DFT results

| Formula | Space group | System | measured | Functional | Theoretical electronic band gap [eV] |
|---|---|---|---|---|---|
| V3C2N | No. 71 | (001) in-plane biaxial strain of +1.5% | - | HISS | 0.00 |
| Pb2Ru | No. 140 | lattice parameters set to RuSn2 values | - | r2SCAN meta-GGA | 0.00 |
| YPd2P2 | P4/mmm | - | - | GGA-PBEsol | 0.00 |
| Zn3Hg2S2Te3 | No. 44 | - | - | HISS | 1.06 |
| Cu2PtNi5Co4 | No. 139 | - | - | HSE06 hybrid DFT | 0.00 |
| SrPd2SiAs | I4mm | - | - | optB88-vdW | 0.00 |
| Ru2Ge | No. 225 | - | - | r2SCAN meta-GGA | 0.00 |
| pyrite-type magnesium peroxide | - | +1.5% strain applied along the [001] axis | MgO2 (Pa-3): optical gap 4.41 eV (nanostructure, UV-Vis absorption) | HSE06 hybrid DFT | 6.49 |
| In5P4Sb | No. 44 | -3.6% biaxial (100) strain at constant perpendicular cell length | - | HISS+SOC | 1.55 |
| ZnMg2O3 | No. 139 | - | - | HSE06 hybrid DFT | 4.25 |
| Hf3BN | R3m | - | - | HSE06 hybrid DFT | 0.00 |
| PNO | No. 9 | - | - | GW (G0W0 from r²SCAN) | 7.75 |
| AlB2-type HfB2 | P6/mmm | +1.5% biaxial strain in the (10-10) plane | unstrained HfB2 (P6/mmm): band gap 0 eV (a metal, no gap) | r²SCAN+D3(BJ)+SOC | 0.00 |
| Al4PN3 | Pm-3m | - | - | HISS | 2.33 |
| WNbGe2 | P-6m2 | - | - | r²SCAN+SOC | 0.00 |
| Pb4MgSe5 | No. 12 | - | - | r2SCAN meta-GGA | 0.89 |
| RuGe2 | C2/m | +1% uniaxial strain along [100] | - | BLYP | 0.00 |
| ScBN2 | No. 10 | - | - | r2SCAN meta-GGA | 0.00 |
| ScK2RbCl6 | No. 148 | - | - | DD-PBE0 | 8.20 |
| Rh2MnSc | No. 123 | - | - | HSE06 hybrid DFT | 0.00 |
| Mg2CdZnO4 | P-4m2 | - | - | LDA (VWN) | 1.31 |
| CuIrAg4 | No. 97 | - | - | HSE06 hybrid DFT | 0.00 |
| YRhZn | Cmcm | - | - | WC | 0.00 |
| zinc-blende magnesium selenide | - | - | band gap 4.0 eV (zincblende) | DFT-LDA | 2.39 |